Computed values

TaAs (P-62m) was studied in GGA-PBEsol, where its calculated VBM–CBM gap equals 0.0 eV.

Ba3 Bi4 Sc2 (C2/m) (under biaxial strain of +1.5% in the (100) plane) was studied in evGW0@r2SCAN (remark: doubtful: the step to a band edge, which was taken from another method's bands, may not hold here), where its calculated VBM–CBM gap equals 1.2 eV.

La1 O3 Sc1 (Imma) was studied in LDA, where its calculated VBM–CBM gap equals 3.9 eV. Experimentally, La1 O3 Sc1 (Pnma) has a band gap of 6.0 eV (onset of optical conductivity).

Within DD-r2SCANH, C38H40Cl6N6O2S2 (P-1) is found to have a calculated VBM–CBM gap of 1.3 eV.

Within HSE06, Ge1 In1 P1 (P3m1) (under biaxial strain of +0.75% in the (0001) plane) is found to have a calculated VBM–CBM gap of 0.7 eV.

Al2 Cu1 In1 O4 (P-6m2) (uniaxial [11-20] strain of -2.25%, laterally clamped) was studied in LDA (remark: doubtful: the result may owe much to the strain of another method's geometry), where its calculated VBM–CBM gap equals 0.0 eV.

Al4 Cu2 Ti1 (R-3m) was studied in PBEsol+DMFT, where its calculated VBM–CBM gap equals 0.0 eV.

Al2 Ir3 Mo1 (P4/mmm) was studied in HSEsol, where its calculated VBM–CBM gap equals 0.0 eV.

Within HSE06, Ag1 Al1 Cu2 Ni12 (P-1) (under biaxial strain of +3% in the (010) plane) is found to have a calculated VBM–CBM gap of 0.0 eV.

Within HSE12s, Mg4Ta2Pd3Pt3 (P4/mmm) is found to have a calculated VBM–CBM gap of 0.0 eV.

Sr2Ni3ZnGa4 (P-4m2) was studied in HSE06 (remark: doubtful: it relaxed to a cell whose proportions differ from the given one's by over 8%), where its calculated VBM–CBM gap equals 0.0 eV.

Ba3SrPo4 (Pm-3m) was studied in HSE06, where its calculated VBM–CBM gap equals 2.1 eV.

Ag2 Br6 Cs1 Rb1 (I-4m2) was studied in HSE06, where its calculated VBM–CBM gap equals 0.0 eV.

Within GGA-PBEsol, Ag2GeSiTe4 (Fmm2) (+1% uniaxial strain along [001]) is found to have a calculated VBM–CBM gap of 0.0 eV.

Within BLYP, Al1 La1 Mg1 Y1 (P4mm) (lattice fixed to that of LaYAgAl) is found to have a calculated VBM–CBM gap of 0.0 eV.

Within HSE06+D3(BJ), C5P4 (R3c) is found to have a calculated VBM–CBM gap of 3.4 eV.